1. CoTiGe (P-62m, #189): PBE ΔE<sub>f</sub> -0.59 eV per atom
2. WS<sub>2</sub> (P6<sub>3</sub>/mmc, #194): LDA (remark: doubtful: it includes the strain energy of another functional's geometry) ΔE<sub>f</sub> -1.04 eV per atom; vs expt.: formation enthalpy = -62 kcal/mol (298 K)
3. Sb<sub>3</sub>AsP<sub>4</sub> (P1, #1): PET-MAD-S 1.6+D3(BJ) (machine-learned potential) (remark: doubtful: it relaxed to a cell whose proportions differ from the given one's by over 8%) ΔE<sub>f</sub> 0.08 eV per atom
4. BiBaO<sub>2</sub>Br (I4mm, #107): PBEsol ΔE<sub>f</sub> -1.92 eV per atom
5. NbTa<sub>5</sub>CN<sub>2</sub> (P1, #1): r2SCAN ΔE<sub>f</sub> -0.94 eV per atom
6. CoFe<sub>2</sub>Mn<sub>2</sub> (C2/m, #12): PET-OMat-S (machine-learned potential) ΔE<sub>f</sub> 0.06 eV per atom
7. MgSb2 (P21/m): PBE (remark: doubtful: it includes the strain energy of another functional's geometry) ΔE<sub>f</sub> -0.07 eV per atom
8. WTaTe<sub>4</sub> (P-6m2, #187): rev-vdW-DF2 ΔE<sub>f</sub> -0.15 eV per atom
9. ordered W<sub>0.5</sub>Mo<sub>0.5</sub>Te<sub>2</sub> (Pm, #6): PET-MAD-S 1.6 (machine-learned potential) (remark: doubtful: it includes the strain energy of another functional's geometry) ΔE<sub>f</sub> -0.18 eV per atom
10. PbTa3C2Ge2 (Cmm2): SCAN (remark: doubtful: it includes the strain energy of another functional's geometry) ΔE<sub>f</sub> 0.50 eV per atom
11. Fe2AsCl (P4mm), sheet, 1 layer: rev-vdW-DF2 ΔE<sub>f</sub> -0.05 eV per atom
12. Mg<sub>4</sub>Li<sub>4</sub>As<sub>3</sub>P (P-43m, #215): PBEsol ΔE<sub>f</sub> -0.74 eV per atom
13. ordered CdS<sub>0.5</sub>Se<sub>0.5</sub> (P3m1, #156): PBE+D3(BJ) (remark: doubtful: it includes the strain energy of another functional's geometry) ΔE<sub>f</sub> -0.60 eV per atom
14. Sn<sub>2</sub>Pb<sub>3</sub>S<sub>5</sub> (C2/m, #12): PBEsol ΔE<sub>f</sub> -0.51 eV per atom
15. PdPtGeSi (Pmn2<sub>1</sub>, #31): LDA (remark: doubtful: it includes the strain energy of another functional's geometry) ΔE<sub>f</sub> -0.58 eV per atom
16. AlSc<sub>2</sub>N<sub>3</sub> (Immm, #71): PBE (remark: doubtful: it includes the strain energy of another functional's geometry) ΔE<sub>f</sub> -1.57 eV per atom
17. GaPd<sub>2</sub> (Pnma, #62): PBEsol ΔE<sub>f</sub> -0.67 eV per atom; vs expt.: formation enthalpy = -0.6675 eV/atom (powder, direct synthesis calorimetry)
18. Ge<sub>4</sub>BiSb<sub>3</sub>Te<sub>10</sub> (Pm, #6): PBE ΔE<sub>f</sub> -0.09 eV per atom
19. SnWTe<sub>2</sub>Se<sub>2</sub> (P-1, #2): LDA (remark: doubtful: it includes the strain energy of another functional's geometry) ΔE<sub>f</sub> -0.12 eV per atom
20. ordered GaP<sub>0.5</sub>As<sub>0.5</sub> (Pm, #6): LDA (remark: doubtful: it includes the strain energy of another functional's geometry) ΔE<sub>f</sub> -0.35 eV per atom
21. ReMoS<sub>4</sub> (Pm, #6): WC (remark: doubtful: it includes the strain energy of another functional's geometry) ΔE<sub>f</sub> -0.71 eV per atom
22. GaInSSe (P6<sub>3</sub>mc, #186), ultrathin sheet, 1-layer slab: r2SCAN+D3(BJ) (remark: doubtful: it includes the strain energy of another functional's geometry) ΔE<sub>f</sub> -0.62 eV per atom
23. Ga<sub>6</sub>InAlSb<sub>8</sub> (F-43m, #216): PBE+D4 (remark: doubtful: it includes the strain energy of another functional's geometry) ΔE<sub>f</sub> -0.06 eV per atom
24. B1 AlN: LDA (remark: doubtful: it includes the strain energy of another functional's geometry) ΔE<sub>f</sub> -1.83 eV per atom; vs expt.: AlN (wurtzite, P63mc): formation enthalpy = -318.4 kJ/mol, or -1.65 eV/atom (300 K)